{"formula": "Hg2Cu3S3Te2", "sg": "R3m", "xc": "vdW-DF3-opt1", "calculated band gap [eV]": 0.00}
{"formula": "InS", "sg": "Pnnm", "case": "+0.8% biaxial strain in the (001) plane", "xc": "hybrid DFT (HSE06)", "remark": "doubtful: the result may owe much to the strain of another method's geometry", "calculated band gap [eV]": 2.23, "measured": "unstrained InS (Pnnm): band gap = 1.9 eV (single crystal, 300 K, optical measurements)"}
{"formula": "cinnabar (HgS)", "sg": "P3221", "case": "-0.8% biaxial strain in the (11-20) plane", "xc": "SCAN0", "calculated band gap [eV]": 3.11, "measured": "unstrained HgS (P3221): band gap = 2.0 eV"}
{"formula": "SnGe", "sg": "P3m1", "case": "-0.75% biaxial strain in the (11-20) plane", "xc": "DFT (r2SCAN)", "calculated band gap [eV]": 0.00}